DFT results

1. Gd3ScO [Pm-3m, #221], external pressure of 4.5 GPa: WC (remark: not the ground state) density of states within about 0.2 eV of the Fermi energy 0.905 states/eV per atom, spin polarisation in the vicinity of the Fermi level -27.59 %, largest single-site spin moment (m_max) 6.974 μ_B
2. VSn [R-3m], on the lattice of SiSn: r2SCAN density of states within about 0.2 eV of the Fermi energy 0.969 states/eV per atom, spin polarisation in the vicinity of the Fermi level 16.78 %, largest single-site spin moment (m_max) 2.974 μ_B
3. CuSnBi [P63mc], at 2 GPa: r2SCAN-L density of states within about 0.2 eV of the Fermi energy 0.418 states/eV per atom
4. PbGe [C2/m, #12], external pressure of 2 GPa: LDA density of states within about 0.2 eV of the Fermi energy 0.083 states/eV per atom
5. GeSiC [P3m1], at 6 GPa: r2SCAN-L density of states within about 0.2 eV of the Fermi energy 0.182 states/eV per atom
6. NbMoAl [Imma, #74]: LDA density of states within about 0.2 eV of the Fermi energy 0.727 states/eV per atom
7. LaAu4Zn [F-43m, #216]: r2SCAN+D3(BJ) density of states within about 0.2 eV of the Fermi energy 0.540 states/eV per atom
8. Rh2ZnIn [P4/mmm]: r2SCAN+D3(BJ) density of states within about 0.2 eV of the Fermi energy 0.306 states/eV per atom, Fermi-surface average of v_F 6.467 10⁵ m/s
9. In2CoSn [P63/mmc, #194]: r2SCAN+SOC density of states within about 0.2 eV of the Fermi energy 0.448 states/eV per atom, largest single-site spin moment (m_max) 1.228 μ_B, largest absolute orbital contribution to an atom's magnetic moment 0.069 μ_B
10. Zr2AuAg [Cmmm, #65]: rev-vdW-DF2 density of states within about 0.2 eV of the Fermi energy 1.005 states/eV per atom, Fermi-surface average of v_F 5.069 10⁵ m/s
11. IrNiGe [P4/nmm]: PBEsol density of states within about 0.2 eV of the Fermi energy 0.904 states/eV per atom, Hill shear modulus 32.31 GPa, VRH-averaged elastic modulus E 92.71 GPa, second-order elastic constant C11 277.5 GPa, second-order elastic constant C12 203.5 GPa, second-order elastic constant C13 202.1 GPa
12. TaSi [Pnma, #62], uniaxial strain ∥ [001]: +1%: LDA density of states within about 0.2 eV of the Fermi energy 0.518 states/eV per atom, elastic strain energy 1.394 meV atom⁻¹, σ_uniaxial (tensile > 0) 3.228 GPa
13. Mg2AuInSe4 [Cm, #8]: WC density of states within about 0.2 eV of the Fermi energy 0.068 states/eV per atom
14. W2Si3C5 [P3m1, #156]: LDA density of states within about 0.2 eV of the Fermi energy 0.359 states/eV per atom
15. BaHfAs2 [R-3m, #166]: rev-vdW-DF2 density of states within about 0.2 eV of the Fermi energy 0.162 states/eV per atom, Fermi-surface average of v_F 5.721 10⁵ m/s, Hill shear modulus 40.61 GPa, VRH-averaged elastic modulus E 101.3 GPa, second-order elastic constant C11 113.9 GPa, second-order elastic constant C12 31.81 GPa
16. Hf4InGaC2 [P-6m2]: r2SCAN-L density of states within about 0.2 eV of the Fermi energy 0.272 states/eV per atom
17. VNb2 [I4/mmm, #139], keeping the VMo2 lattice: r2SCAN density of states within about 0.2 eV of the Fermi energy 1.342 states/eV per atom, Fermi-surface average of v_F 4.563 10⁵ m/s
18. CaAu2 [Imma, #74], keeping the CaZn2 lattice: HISS density of states within about 0.2 eV of the Fermi energy 0.306 states/eV per atom
19. ReAg8 [I4/mmm], on the lattice of RePt8: r2SCAN density of states within about 0.2 eV of the Fermi energy 0.456 states/eV per atom, spin polarisation in the vicinity of the Fermi level -30.36 %, largest single-site spin moment (m_max) 2.118 μ_B
20. ZrWN2 [P-6m2, #187]: LDA density of states within about 0.2 eV of the Fermi energy 0.391 states/eV per atom, Fermi-surface average of v_F 5.867 10⁵ m/s
21. MgAl3 [I4/mmm], on the lattice of VAl3: HISS density of states within about 0.2 eV of the Fermi energy 0.293 states/eV per atom, Fermi-surface average of v_F 14.19 10⁵ m/s
22. La2Au3Ag [Pmm2, #25]: r2SCAN density of states within about 0.2 eV of the Fermi energy 0.751 states/eV per atom, orientationally averaged unscreened plasma frequency 4.450 eV, ρ_0λ averaged over transport directions 13.81 10⁻¹⁶ Ω m²
23. CaAg2 [Imma, #74], +3% equibiaxial strain in (010): HISS density of states within about 0.2 eV of the Fermi energy 0.331 states/eV per atom, elastic strain energy 14.02 meV atom⁻¹, average in-plane stress (tensile positive) 2.842 GPa
24. δ-AuSn [P63/mmc, #194]: HSE06 density of states within about 0.2 eV of the Fermi energy 0.320 states/eV per atom, Fermi-surface average of v_F 11.53 10⁵ m/s
25. Ir7Rh2 [P-31m, #162]: r2SCAN density of states within about 0.2 eV of the Fermi energy 0.961 states/eV per atom
26. Cu6InSn [P-6m2], on the lattice of Ni6InSn: r2SCAN density of states within about 0.2 eV of the Fermi energy 0.271 states/eV per atom
27. CoPd3 [P4/mmm, #123], +2% equibiaxial strain in (001): PBEsol+SOC density of states within about 0.2 eV of the Fermi energy 1.121 states/eV per atom, largest single-site spin moment (m_max) 2.045 μ_B, largest absolute orbital contribution to an atom's magnetic moment 0.103 μ_B; vs measured: unstrained CoPd3 (phase not stated): ordered moment = 2 μB (for Co, neutron diffraction)
28. L21 Co2FeSi, uniaxial strain ∥ [001]: -2.4%: OFR2 density of states within about 0.2 eV of the Fermi energy 0.750 states/eV per atom, Fermi-surface average of v_F 2.966 10⁵ m/s, spin polarisation in the vicinity of the Fermi level -55.91 %, largest single-site spin moment (m_max) 2.854 μ_B, elastic strain energy 3.811 meV atom⁻¹, σ_uniaxial (tensile > 0) -4.460 GPa; vs measured: unstrained Co2FeSi (L2_1 full Heusler, Fm-3m): ordered moment = 2.6 μB (for Fe, 300 K, XMCD at L2)
29. Cd7Sn3 [C2/m, #12]: BEEF-vdW density of states within about 0.2 eV of the Fermi energy 0.419 states/eV per atom
30. Hf3ZrO [Pm-3m, #221]: SCAN density of states within about 0.2 eV of the Fermi energy 0.664 states/eV per atom
31. YCu2Ge2 [I4/mmm, #139]: AM05 density of states within about 0.2 eV of the Fermi energy 0.226 states/eV per atom
32. CsCl-type CoGa, +1% equibiaxial strain in (111): GW (G0W0 from PBEsol) density of states within about 0.2 eV of the Fermi energy 0.709 states/eV per atom, Fermi-surface average of v_F 2.236 10⁵ m/s